Computed values

Task: estimate the PET-OMat-S (machine-learned potential) result for orthorhombic TiRuO<sub>4</sub> (space group Cmmm).
Answer: volume 11 Å³ per atom

Task: estimate the DFT (PBE) result for LuSc3Au4Sn4 (space group P-43m).
Answer: shear modulus (Hill average) 43.38 GPa, Young's modulus (Hill average) 111.8 GPa, highest zone-centre vibration of the computed cell 213.1 cm⁻¹, energy of mixing from ScAuSn and LuAuSn in the F-43m structure 2.574 meV/atom, Poisson's ratio (Hill average) 0.289 and longitudinal speed of sound in a polycrystal 3.964 km/s

Task: estimate the DFT (PBEsol) result for a (001)-oriented slab of Al<sub>2</sub>Cu (approximately 13 Å thick, {111} in cubic notation, with rhodium replacing the outermost copper).
Answer: work function 4.5 eV

Q: What does DFT (r2SCAN) give for the (110) cubic KBH<sub>4</sub> surface (space group F-43m) (d<sub>slab</sub> = 9.4 Å) (remark: doubtful: it includes the strain energy of another functional's geometry)?
A: The surface energy is 0.2 J/m².

Task: estimate the DFT (r2SCAN) result for a vanadium atom occupying a Ti lattice site in AlB2-type TiB<sub>2</sub> (space group P6/mmm) (1/8 substitution).
Answer: density of states within about 0.4 eV of the Fermi level 0.181 states/eV per atom

Q: What does PET-OMat-S (machine-learned potential) give for orthorhombic IrNiGeSi (space group Pmc2<sub>1</sub>)?
A: The volume is 14 Å³ per atom.

Task: estimate the DFT (PBE) result for a Sn atom occupying a Si lattice site in fluorite-type CoSi<sub>2</sub> (space group Fm-3m) (1/16 substitution) (remark: doubtful: it includes the strain energy of another functional's geometry).
Answer: substitution energy 2.1 eV

Experiment gives HfTe3 (P21/m) a = 5.88, b = 3.9, c = 10.063 Å (monoclinic ZrSe3-type, 295 K, powder XRD, on the paper's own axes).
Task: estimate the PBE+D3(BJ) result for monoclinic HfTe<sub>3</sub> (space group P2<sub>1</sub>/m).
Answer: lattice constant a 5.867 Å, lattice constant b 3.828 Å, lattice constant c 9.971 Å, density 8.404 g/cm³, mean distance to the nearest neighbour 2.903 Å and β of the conventional cell 97.92 °

Experimentally, AlN (P63mc) has a volume of 10.43 Å³/atom (diffraction).
Task: estimate the DFT (PBE) result for cubic AlN (space group F-43m).
Answer: volume 11 Å³ per atom

Q: What does DFT (PBEsol) give for monoclinic HfSiC<sub>2</sub> (space group Cm)?
A: The volume is 13 Å³ per atom.

Q: What does B3LYP give for Rb₃KH₄ (space group Pm3̄m, #221)?
A: The calculated band gap is 4.1 eV.

Q: What does PW91 give for the (001) γ-Ni surface (d<sub>slab</sub> = 6.9 Å)?
A: The density of states within about 0.2 eV of the Fermi level is 1.757 states/eV per atom, the spin polarisation near the Fermi level is -81.25 % and the largest spin moment on one atom is 0.732 μB.